crystal; symmetry; system; measured; functional; theoretical band gap [eV]
orthorhombic tin(II) selenide; Pnma; +0.8% uniaxial strain parallel to [100]; unstrained SnSe (orthorhombic GeS type, Pnma): band gap 0.9 eV; DFT (LDA); 0.57
tetragonal GaAlN₂; P4/nmm; under biaxial strain of +1.6% in the (001) plane, other dimensions fixed; -; TASK; 3.23
monoclinic Nb₃SeTe₈; C2/m; +3.38% [100]/[010] shear strain; -; DFT-r2SCAN; 0.00
Cs2K2GaI5; C2; -; -; DFT-r2SCAN; 3.63
orthorhombic NbFeNiIn; Imm2; -; -; DFT-r2SCAN; 0.00
hexagonal iron monogermanide; P6/mmm; -; band gap 0 eV (hexagonal kagome (CoSn type), metallic, no gap); HSEsol; 0.00
Y3SeP2; Immm; -; -; DFT-HSE06; 0.00
tetragonal SrYAg₂; P4/mmm; lattice parameters set to SrCaAg₂ values; -; HSEsol; 0.00
triclinic AlSeCl₇; P1; at 4 GPa; -; r2SCAN0; 4.97
orthorhombic NbW; Cmmm; -; -; DFT-HSE06; 0.00
monoclinic AlGaP₂O₈; C2; -; -; r2SCAN0+SOC; 8.13
monoclinic La₂ScIn₃Te₆; Cm; -; -; DFT-r2SCAN; 0.50
cubic Cs₄KRb₃Te₄; P4̄3m; -; -; B3PW91; 3.05
W3TiC4; P-6m2; -; -; HISS; 0.00
monoclinic Co₃IrNi; Cm; -; -; DFT-PBEsol; 0.00
rhombohedral Cd₄SSe₂Te; R3m; under biaxial strain of +2% in the (101̄0) plane; -; rev-vdW-DF2; 0.00
Ga2Al3PSb4; R3m; +1.5% shear strain between [0001] and [11-20]; -; DFT-HSE06; 0.66
tetragonal MgNaAgSnS₄; I4̄; -; -; r2SCAN+D3(BJ); 1.91
trigonal LaAuSb; P3m1; -; -; DFT-HSE06; 0.00
cubic TiNbCr₄; F4̄3m; -; -; LDA (VWN); 0.00
orthorhombic CaO₃; Aea2; -; -; DFT-r2SCAN; 3.01
orthorhombic CdPb₂S₃; Immm; -; -; DFT-HSE06; 1.17
trigonal ScGaAl₂N₄; P3m1; -; -; DFT-HSE06; 4.08
rhombohedral Cs₂MgC₂O₆; R3̄m; -; -; mBJ; 6.29
tetragonal AgLa₂Y; I4̄m2; lattice parameters set to MgLa₂Y values; -; DFT-HSE06; 0.00
orthorhombic Al₅P₄As; Imm2; at 4 GPa; -; DFT-HSE06; 2.03
monoclinic Al₃InSi₂S₂; C2; -; -; GW (G0W0@PBE); 1.79
SrO2; Cmcm; -; -; DD-RSH-CAM; 7.23
tetragonal AuNi₂Si; I4/mcm; -; -; DFT-r2SCAN; 0.00
tetragonal Zr₃GeO₈; I4̄2m; under biaxial strain of -2% in the (110) plane; -; DFT-HSE06; 5.53
trigonal DyFe₂O₆; P3̄1m; -; -; HISS; 0.00
rhombohedral ThOsH₆; R3̄m; under biaxial strain of +1% in the (101̄0) plane; -; DFT-HSE06; 3.17